Crystal, Space group, System, Functional, Remark, Highest zone-center phonon frequency [cm-1], observed
BeCd2S3, P3m1, -, DFT (PBEsol), without LO-TO splitting, 628, -
CsAcS2, P63/mmc, -, DFT-LDA, without LO-TO splitting, 249, -
V2Rh3, Immm, at 16 GPa, DFT (PBEsol), without LO-TO splitting, 285, -
VTaNbIr, F-43m, lattice parameters set to TiTaNbIr values, HSE06 hybrid DFT, without LO-TO splitting, 226, -
infinite-layer LaNiO2, -, -2.4% (001) biaxial strain, r2SCAN meta-GGA, doubtful; without LO-TO splitting, 625, -
ordered CaZnSi0.5Ge0.5, P-6m2, -, DFT (PBEsol), without LO-TO splitting, 314, -
CdY2O4, Cmcm, -, DFT (PBEsol), without LO-TO splitting, 555, -
InGa2P3, I-4m2, at 8 gigapascals, PET-MAD-S 1.6 (machine-learned potential), without LO-TO splitting, 403, -
SrAgZnGa, R3m, -, DFT (PBEsol), without LO-TO splitting, 193, -
SrAu2Ga, R-3m, -, SevenNet-0 (machine-learned potential), without LO-TO splitting, 131, -
F, Fmmm, at 1 gigapascals, rVV10, without LO-TO splitting, 917, -
Hf3TeSe5, P31m, -, rVV10, without LO-TO splitting, 201, -
Cd3Zn3SeTe5, P3m1, "+3% strain along [0001], no Poisson relaxation", r2SCAN meta-GGA, without LO-TO splitting, 206, -
Rh3NiGa2, P-3m1, -, DFT (PBEsol), without LO-TO splitting, 248, -
SiN2, Pa-3, +2% uniaxial strain along [111], r2SCAN+D3(BJ), without LO-TO splitting, 1018, -
MgGa2SiN4, I-42m, -, r2SCAN+D3(BJ), without LO-TO splitting, 817, -
ordered Cd0.25Hg0.25Zn0.5Se, I-4, -, DFT (PBEsol), without LO-TO splitting, 218, -
TiCl2, R3m, -, HSE06+D3, without LO-TO splitting, 417, -
Lu3C2, P-3m1, -, r2SCAN meta-GGA, without LO-TO splitting, 560, -
Ta2Ni3Rh, R-3m, -, r2SCAN meta-GGA, without LO-TO splitting, 395, -
NbCoSi, P-62m, -, DFT (PBEsol), without LO-TO splitting, 447, -
TaCoGe, P63mc, -, SevenNet-l3i5 (machine-learned potential), without LO-TO splitting, 279, -
Mg2Zn3Se5, I4/mmm, -, MACE-MPA-0 (machine-learned potential), without LO-TO splitting, 226, -
AgCuSb, F-43m, -, r2SCAN meta-GGA, without LO-TO splitting, 175, -
Ag3SeO4F, P-43m, -, r2SCAN meta-GGA, without LO-TO splitting, 813, -
CdIn2GeSbAs3, Cm, +0.75% uniaxial strain along [010], r2SCAN meta-GGA, "doubtful: differences from other cells or methods may come from unequal k-meshes, smearings or other settings; without LO-TO splitting", 249, -
ordered Ge0.25Si0.75, R3m, -, r2SCAN meta-GGA, without LO-TO splitting, 502, "Ge0.25Si0.75 (diamond-type random alloy, Fd-3m): highest zone-centre phonon = 502 cm⁻¹ (film, 300 K, Raman scattering)"
CsCdSb, P4/nmm, -, r2SCAN meta-GGA, without LO-TO splitting, 138, -
ordered In0.6Ga0.4P0.6As0.4, Imm2, -, HSE06 hybrid DFT, without LO-TO splitting, 350, -
NaH2N, P-421m, -0.5% biaxial strain in the (001) plane, HSE06+D3, without LO-TO splitting, 3443, "unstrained NaH2N (Fddd): highest zone-centre phonon = 3261 cm⁻¹ (powder, 295 K, Raman spectroscopy)"
TaZrSi, Fmmm, -, PET-OMAD-S (machine-learned potential), without LO-TO splitting, 386, -
TaNbCrRu, P4mm, -, MACE-MPA-0 (machine-learned potential), without LO-TO splitting, 244, -